Calculated properties

La4N2O, (11-20) film, about 9 Å thick (on the ordered crystal's own axes), with Gd for the outermost La | DFT (r2SCAN) (remark: doubtful: the cell isn't fully relaxed) | net moment: 1.64 μB/atom
CoAlF₆ (R-3) | DFT (LDA) | net moment: 0.50 μB/atom
Li₂OsCl₆ (R-3) | r2SCAN+rVV10 | net moment: 0.22 μB/atom
Mn4GaAl, (100) film, about 8 Å thick ({110} on the underlying tetragonal axes), with Cd for the outermost Al | DFT-PBEsol (remark: doubtful) | net moment: 0.00 μB/atom
YFeGe (I4/mmm) | DFT (r2SCAN) | net moment: 0.47 μB/atom
(10-10) AgMnSe₂ surface (P-3m1), 13.0-Å-thick slab | r2SCAN+rVV10 | net moment: 1.00 μB/atom
AgNi₂Cu₂ (Fmm2) | DFT-PBEsol | net moment: 0.17 μB/atom
(001) Hf₂CrN₃ surface (Immm), 13.8-Å-thick slab | DFT-PBEsol | net moment: 0.47 μB/atom
(100) HfFe₄Ge₂ surface (P4₂/mnm), 10.4-Å-thick slab | DFT (r2SCAN) | net moment: 1.46 μB/atom
(11-20) La₂FeSnO₆ surface (R-3), 8.7-Å-thick slab | r2SCAN+rVV10 (remark: not the ground state) | net moment: 0.47 μB/atom
β-RbCrCl₃ | SOGGA (remark: not the ground state) | net moment: 0.80 μB/atom
PtCuAl, (110) film, around 8 angstroms thick, outermost copper swapped out for cobalt | r2SCAN+SOC | net moment: 0.38 μB/atom
(001) K₂IrBr₆ surface (C2/m), 5.9-Å-thick slab | DFT-PBEsol | net moment: 0.11 μB/atom
FePd₃ (R-3m) | PBEsol+SOC | net moment: 0.96 μB/atom; vs measured: FePd3 (Cu3Au type, Pm-3m): saturation moment per atom = 1.09 μB (0 K, ordered state)
Ni₅Si, (010) film, around 11 Å in thickness | MS1 | net moment: 0.39 μB/atom
Ni3Fe (P4/mmm), (110) surface, 5.2 Å film | DFT-PBEsol | net moment: 1.23 μB/atom
CrZn4, (110) film, about 13 Å thick ({210} on the underlying cubic axes) | hybrid DFT (HSE06) | net moment: 0.76 μB/atom
FeNiGe (P63/mmc), (10-10) surface, 10.4 Å film | DFT-PBEsol (remark: not the ground state) | net moment: 0.79 μB/atom
RuAgCu₂ (P3m1) | DFT (r2SCAN) (remark: doubtful) | net moment: 0.28 μB/atom
ZrV₂Te₆ (C2/m) | HSE06+D3(BJ) | net moment: 0.37 μB/atom
(100) Mn₂Pd₆Ag surface (C2/m), 8.2-Å-thick slab | DFT (r2SCAN) (remark: not the ground state) | net moment: 1.10 μB/atom
UPTe (I4/mmm) | DFT (r2SCAN) | net moment: 0.63 μB/atom; vs measured: saturation moment per atom = 0.4567 μB (5 K, spontaneous moment from easy-axis magnetisation)
LiCrSe2 (R-3m) | DFT-PBEsol | net moment: 0.75 μB/atom
FeBi2F8 (C2/m) | WC | net moment: 0.36 μB/atom
(110) RuCo₂Al₃ surface (P4/mmm), 4.1-Å-thick slab | HSE12 (remark: doubtful) | net moment: 0.57 μB/atom
(10-10) MoCo₂ surface (P6₃/mmc), 4.0-Å-thick slab | DFT-PBEsol | net moment: 0.37 μB/atom
(010) TaVGe surface (Pnma), 5.1-Å-thick slab | r2SCAN+D3(BJ)-ATM | net moment: 0.49 μB/atom
(001) RhNi₃ surface (Pmmn), 8.8-Å-thick slab | DFT-PBEsol | net moment: 0.77 μB/atom
(100) Co₂Pd₂Ni₃ surface (Imm2), 3.9-Å-thick slab | DFT (r2SCAN) | net moment: 1.06 μB/atom
Li₃UO₄ (I4/mmm) | PBEsol+U+SOC | net moment: 0.09 μB/atom
(101) MgZr₃Co₂ surface (P4/mmm), 8.8-Å-thick slab | DFT (r2SCAN) | net moment: 0.41 μB/atom
CoAg (P3m1) | hybrid DFT (HSE06) | net moment: 1.03 μB/atom